Calculations on CuOsTi (P6_3/mmc) with r2SCAN yield an E_form of the lowest-energy stoichiometric antisite pair of 1.24 eV.
Calculations on In2Zn3Se6 (P3m1) with r2SCAN+rVV10 yield a compression modulus of 56 GPa.
With evGW0 from r2SCAN, we obtain for MgRb2Cl4 (I4/mmm) a minimum direct band gap (evGW0) of 8.84 eV.
With RPBE, we obtain for the (311) face of nickel digermanide (Cmce) (ISPIN = 1) a WF of 4.4 eV.
Calculations on CdCu2SiS4 (Pc) with r2SCAN+rVV10 yield a cell volume per atom of 19 Å³/atom. Measurements on CdCu2SiS4 (Pmn21) find a volume of 19.24 Å³/atom (diffraction).
With r2SCAN, we obtain for the (021) surface of Zn2Ta2O7 (C2/m) (atoms: as cut) a semilocal IP of 8.87 eV and a depth of the conduction band minimum below the vacuum level in semilocal DFT of 4.94 eV.
With r2SCAN, from the elastic constants, we obtain for AlSc3O6 (R-3) a polycrystalline longitudinal sound velocity of 9.07 km/s, a polycrystalline transverse sound velocity of 4.94 km/s and an elastic Debye temperature of 734 K.
With r2SCAN, we obtain for the (001) face of Hf3Mg5 (P4/mmm) a surface energy γ of 0.8 J m-2.
Calculations on YTaP2O12Se (Cc) with r2SCAN yield a cell volume per atom of 16 Å³/atom.
With a search for surface states (r2SCAN), we obtain for Ga6Ba4O13 (Iba2) (remark: the crystal distorts in a learned potential) a calculated extent of unoccupied surface states into the band gap of 0.17 eV, a calculated extension of filled surface states into the gap from the valence band edge of 0.00 eV and a calculated total in-gap energy width of surface states of 0.17 eV.
Calculations on Na6CuGe2 (R-3m) with r2SCAN yield a density ρ of 2.66 g/cm³, an energy relative to competing phases of -3 meV atom⁻¹, a cohesive energy of 2.11 eV/atom and a D(EF) of 0.28 per eV per atom.
Calculations on antiperovskite SnCo3C with r2SCAN yield a density ρ of 9.13 g/cm³, an energy relative to competing phases of 148 meV atom⁻¹, a cohesive energy of 4.86 eV/atom and a D(EF) of 0.33 per eV per atom.
With B3LYP, we obtain for Ga32O47Se (C2) a calculated bandgap energy of 3.4 eV.
With r2SCAN+rVV10, we obtain for monoclinic gallium telluride (C2/m) a compression modulus of 24 GPa. In the lab, it shows a bulk modulus of 30 GPa (lattice constants under pressure).
Calculations on Zn2MgTe3 (Cc) with the study of doping limits (r2SCAN, against HSE06's band edges) yield an EC − EF at the n-type doping limit of 0.38 eV, a p-type pinning level E_pin − E_VBM of -0.23 eV and a larger of the doping-limit offsets EC − E_lim(n) and E_lim(p) − EV of 0.38 eV.
With r2SCAN, we obtain for La3B2N4 (Immm) a compression modulus of 144 GPa.
With r2SCAN, we obtain for LiPN2 (I-42d) a magnetic moment of 0.0 μB per atom.
With r2SCAN, we obtain for PuNi3-type GdFe3 (R-3m) a shear elastic modulus of 53 GPa and a modulus of elasticity in tension of 135 GPa.
Calculations on Ru3Ni3Ta2 (Pmmm) with r2SCAN yield a shear elastic modulus of 129 GPa and a modulus of elasticity in tension of 334 GPa.
Calculations on erbium aluminate (Pnma) with r2SCAN yield a ΔEf of -3.7 eV/atom.
Calculations on Ge4(CO3)Br6·H2O (P2_1/m) with r2SCAN+rVV10 yield a magnetic moment of 0.0 μB per atom.
With r2SCAN+rVV10, we obtain for CdTb32Po31 (Pm-3m) a cell volume per atom of 31 Å³/atom.
Calculations on GaSr3Na3As4 (P6_3mc) with r2SCAN yield a magnetic moment of 0.0 μB per atom.
Calculations on the (01-12) face of HgCaO2 (R-3m) with r2SCAN+rVV10 yield an E_vac − E_VBM of 6.4 eV.